Crystal, Method, Average volume per atom [Å3/atom], experiment
AuCu3-type ScPd3, r2SCAN+rVV10, 15.6, volume 15.79 Å³/atom (diffraction)